DFT results

DFT-PBEsol predicts that Ti3TaIn2 [P4/mmm] has a V/N of 18.0 Å³ per atom. rVV10 gives Sn4Si3GeSe12 [P1] a K_0 of 24 GPa. PBEsol+SOC predicts that CoMoTiHf [P4mm] has a DOS within ~0.2 eV of E_F of 0.954 states/eV per atom, a highest spin moment of any atom of 0.352 μB and a largest absolute orbital contribution to an atom's magnetic moment of 0.028 μB. WC gives NbTa5CN2 [P3m1] (remark: doubtful) a DOS within ~0.2 eV of E_F of 0.383 states/eV per atom. DFT (r2SCAN) gives SnPbSeTe [C2] a theoretical density of 6.936 g/cm3, a mean NN distance of 2.961 Å, a lattice parameter a of 8.883 Å, a b lattice parameter of 9.128 Å, a lattice constant c of 7.690 Å and a β angle of the conventional unit cell of 125.1 degrees. MACE-MPA-0 (machine-learned potential) gives LuLaSbTe [R3m] a K_0 of 56 GPa. TM gives V2SSe2Te [P3m1] (remark: doubtful: it includes the strain energy of another functional's geometry) an E_form of -0.71 eV per atom. TM gives B5NAs4 [Imm2] a CBM effective mass of 0.35 m₀. WC predicts that Zn2Pb2S3Se [P3m1] has an E_form of -0.48 eV per atom. DFT-PBEsol predicts that Bi2Mn2Ba [I4/mmm] (under 2 GPa) has a DOS within ~0.2 eV of E_F of 0.161 states/eV per atom and a highest spin moment of any atom of 3.729 μB. In the lab, Bi2Mn2Ba (ThCr2Si2-type, I4/mmm) at ambient pressure shows an ordered moment of 3.83 μB (single crystal, for Mn, 4 K, single-crystal neutron diffraction). DFT (r2SCAN) gives CuNiRuTa [I-4m2] a basal-plane ρλ of 14.01 10⁻¹⁶ Ω m² and an out-of-plane (c-axis) ρλ product of 6.936 10⁻¹⁶ Ω m². DFT (LDA) gives Al3Nb2 [P4/m] (with the lattice vectors of Zr2Al3) a DOS within ~0.2 eV of E_F of 0.609 states/eV per atom. hybrid DFT (HSE06) gives ScSbSe [P4/nmm] a softest optical mode frequency at q = 0 (negative if unstable) of 48.67 1/cm. rVV10 predicts that AlCdScO4 [R3m] has a theoretical band gap of 2.12 eV. SCAN gives GaNa2I3 [Immm] a V/N of 34.3 Å³ per atom. HISS gives Ta5Ru [Cmmm] (+1.5% uniaxial strain along [100]) a DOS within ~0.2 eV of E_F of 0.665 states/eV per atom, a total energy per atom referenced to zero strain of 2.251 meV atom⁻¹ and a uniaxial stress (tension positive) of 2.995 GPa. DFT (r2SCAN) predicts that alpha-Ti3C2Si has an intrinsic resistivity at 300 K of 19.0 μΩ-cm. In the lab, Ti3C2Si (P63/mmc) shows a resistivity of 22 μΩ cm (295 K). DFT-PBEsol predicts that ZrBi2SrO6 [R-3] (remark: without LO-TO splitting) has a highest optical phonon frequency at Γ of 637 1/cm. DFT-PBEsol gives IrRu2V3 [C2/m] a DOS within ~0.2 eV of E_F of 1.374 states/eV per atom, a polycrystalline shear modulus in the Voigt-Reuss-Hill approximation of 75.23 GPa, an isotropic Young's modulus in the Voigt–Reuss–Hill (VRH) scheme of 206.9 GPa, a ν_VRH of 0.375, a longitudinal wave velocity of the polycrystalline aggregate of 5.756 km/s and a transverse sound velocity v_t of the polycrystalline aggregate of 2.573 km/s. DFT (r2SCAN) gives ScInAl2N4 [C2/m] (+2% biaxial strain in the (001) plane, other dimensions held) a total energy per atom referenced to zero strain of 12.94 meV atom⁻¹ and an average in-plane normal stress (+ tensile, − compressive) of 10.12 GPa. DFT (r2SCAN) gives KFr2AsH2F4 [I4/mmm] (remark: doubtful) a CBM effective mass of 0.84 m₀. DFT-PBEsol predicts that AlHI [Immm] (with the lattice vectors of InHI) has a mean clamped-ion dielectric constant of 7.356 and a n_avg (long-wavelength limit, mean over directions) of 2.712. DFT (r2SCAN) predicts that MoBa3O6 [R-3] has a theoretical band gap of 2.78 eV. DFT (r2SCAN) gives CuAl2-type NiTa2 [I4/mcm] ((001)-plane biaxial strain: +3%) a softest optical mode frequency at q = 0 (negative if unstable) of 67.63 1/cm. DFT-PBEsol predicts that Al2TaTi [P2/m] has an E_form of -0.13 eV per atom. DFT-PBEsol gives BaLa2Se3 [P-3m1] a lattice parameter a of 4.337 Å, a lattice constant c of 10.83 Å, a theoretical density of 6.139 g/cm3 and a mean NN distance of 3.055 Å. PET-OMat-S (machine-learned potential) predicts that RhNiMg4 [Cmmm] (biaxially strained by -3% in the (010) plane, cell otherwise fixed) has a total energy per atom referenced to zero strain of 15.20 meV atom⁻¹ and an average in-plane normal stress (+ tensile, − compressive) of -5.190 GPa. hybrid DFT (HSE06) predicts that In2SnBi2 [C2/m] (+1% biaxial strain in the (100) plane) has a theoretical band gap of 0.00 eV. DFT (r2SCAN) predicts that Na2RbSbO4 [I-42m] (biaxially strained by +3% in the (001) plane, cell otherwise fixed) has a total energy per atom referenced to zero strain of 10.59 meV atom⁻¹ and an average in-plane normal stress (+ tensile, − compressive) of 3.070 GPa. DFT (LDA) predicts that SnZn3S4 [P4/mmm] has a theoretical band gap of 0.00 eV. DFT (r2SCAN) gives HfSr2S4 [Pbam] (+1% [010] uniaxial strain, lateral dimensions fixed) a softest optical mode frequency at q = 0 (negative if unstable) of 17.31 1/cm, a mean clamped-ion dielectric constant of 5.350 and a n_avg (long-wavelength limit, mean over directions) of 2.313. hybrid DFT (HSE06) gives Co2CaSiSb [I4mm] ((001)-plane biaxial strain: -2.4%) a softest optical mode frequency at q = 0 (negative if unstable) of 172.0 1/cm.